{"formula": "WZ indium arsenide", "xc": "GFN1-xTB (tight binding)", "stiffness matrix element C44 [GPa]": 11.39, "Poisson's ratio ν_H in the Hill approximation": 0.376, "Vickers hardness (empirical model) [GPa]": 2.168, "v_L (polycrystal) [km/s]": 3.586, "transverse wave speed c_T in a polycrystalline solid [km/s]": 1.600, "Debye temperature (elastic) [K]": 176.8, "experiment": "InAs (F-43m): Poisson's ratio 0.28 (polycrystal), microindentation hardness 380 kgf/mm², longitudinal speed of sound 4.35 km/s, transverse speed of sound 2.35 km/s; InAs (zinc blende, F-43m): Debye temperature 247 K"}
{"formula": "tetragonal CsTi2CP", "sg": "P4mm", "xc": "PET-OMAD-S (machine-learned potential)", "formation energy from the elements [eV atom⁻¹]": -0.4}
{"formula": "trigonal Ce2GdO3", "sg": "P-3m1", "xc": "SevenNet-0 (machine-learned potential)", "remark": "without LO-TO splitting", "highest Γ-point phonon frequency [cm-1]": 394}
{"formula": "θ-Al2O3", "sg": "C2/m", "case": "-2% biaxial strain in the (001) plane", "xc": "DFT (PBEsol)", "remark": "doubtful", "total energy per atom referenced to zero strain [meV per atom]": 9.096}
{"formula": "orthorhombic Ge2N2O", "sg": "Cmc21", "xc": "MACE-MPA-0 (machine-learned potential)", "remark": "without LO-TO splitting", "highest Γ-point phonon frequency [cm-1]": 782}
{"formula": "Zr2N2S", "sg": "P63/mmc", "case": "+1.5% uniaxial strain along [1-100]", "xc": "PET-MAD-S 1.6 (machine-learned potential)", "volume [Å³ per atom]": 15, "experiment": "unstrained Zr2N2S (P63/mmc): volume 14.47 Å³/atom (diffraction)"}
{"formula": "SiS2-type beryllium iodide", "case": "+1.6% uniaxial strain along [001]", "xc": "PBE+D3(BJ)", "volume [Å³ per atom]": 34, "experiment": "unstrained BeI2 (Ibam): volume 34.29 Å³/atom (diffraction)"}
{"formula": "GaAlNP", "sg": "P3m1", "xc": "DFT (PBE)", "lowest zone-center optical phonon frequency (negative if imaginary) [cm-1]": 133.1}
{"formula": "tetragonal Li2MnTiF8", "sg": "I-4", "xc": "PBE+U", "largest atomic spin magnetic moment [μ_B]": 4.680}
{"formula": "monoclinic NaLaScNbO6", "sg": "C2/m", "case": "+2% uniaxial strain along [100]", "xc": "r2SCAN meta-GGA", "total energy per atom referenced to zero strain [meV per atom]": 3.508, "uniaxial stress (+ tensile, − compressive) [GPa]": 4.468}
{"formula": "tetragonal copper(II) chloride (CuCl2)", "sg": "P4/mmm", "xc": "DFT-LDA", "volume [Å³ per atom]": 23, "experiment": "CuCl2 (C2/m): volume 21.92 Å³/atom (diffraction)"}
{"formula": "NbRuCoAl", "sg": "P4mm", "xc": "r2SCAN meta-GGA", "remark": "without LO-TO splitting", "highest Γ-point phonon frequency [cm-1]": 386}
{"formula": "NaNCO", "sg": "R3m", "case": "+2.4% uniaxial strain along [0001]", "xc": "DFT (PBE)", "cell parameter a [angstrom]": 3.652, "unit-cell edge length c [angstrom]": 15.56, "D_calc [g/cm3]": 1.802, "avg. NN distance r_NN [angstrom]": 1.526, "shortest bond length from N to its first coordination sphere [angstrom]": 1.195, "distance from N to its farthest first-shell neighbor [angstrom]": 1.195, "experiment": "unstrained NaNCO (F5_1 type, R3m): density 1.937 g/cm³; unstrained NaNCO (R3m): a = 3.576, c = 15.1 Å"}
{"formula": "gallium-I", "xc": "BLYP", "volume [Å³ per atom]": 23, "experiment": "volume 19.47 Å³/atom (diffraction)"}
{"formula": "Hf6NbC4N3", "sg": "R3m", "case": "-1% biaxial strain in the (11-20) plane", "xc": "r2SCAN meta-GGA", "volume [Å³ per atom]": 12}
{"formula": "tetragonal PtCu3Al4", "sg": "P4/mmm", "case": "-1.5% biaxial strain in the (001) plane", "xc": "DFT (PBEsol)", "calculated band gap E_g [eV]": 0.0}
{"formula": "Mo4S3Se5", "sg": "Pm", "case": "-1% uniaxial strain along [100]", "xc": "PBE+D3(BJ)", "calculated lowest direct band-gap energy E_dir [eV]": 1.123}
{"formula": "cubic InB3N4", "sg": "P-43m", "xc": "MACE-MPA-0 (machine-learned potential)", "Vickers hardness (empirical model) [GPa]": 14.97, "v_L (polycrystal) [km/s]": 8.354, "transverse wave speed c_T in a polycrystalline solid [km/s]": 4.374, "Debye temperature (elastic) [K]": 724.1}
{"formula": "monoclinic ordered ScCl1.5Br1.5", "sg": "Pm", "xc": "DFT (PBEsol)", "volume [Å³ per atom]": 30}
{"formula": "orthorhombic Ba2CoAlO5", "sg": "Imma", "xc": "r2SCAN meta-GGA", "largest atomic spin magnetic moment [μ_B]": 2.700}
{"formula": "monoclinic PtBrCl", "sg": "Cc", "case": "+0.5% biaxial strain in the (010) plane", "xc": "HSE06@PBE", "calculated lowest direct band-gap energy E_dir [eV]": 2.576}
{"formula": "tetragonal CrMoB2", "sg": "I-4m2", "xc": "DFT (PBE)", "density of states within about 0.2 eV of the Fermi energy [states/eV per atom]": 0.549}
{"formula": "monoclinic Mg5Zn2O7", "sg": "C2/m", "case": "+4.5% uniaxial strain along [010], other dimensions held", "xc": "HSE06@PBE", "calculated band gap E_g [eV]": 4.7}
{"formula": "trigonal CdMgSTe", "sg": "P3m1", "xc": "DFT (PBEsol)", "D_calc [g/cm3]": 4.335, "avg. NN distance r_NN [angstrom]": 2.547, "cell parameter a [angstrom]": 4.314, "unit-cell edge length c [angstrom]": 7.043, "mean bond length between the Mg site and its 4 nearest neighbours [angstrom]": 2.652}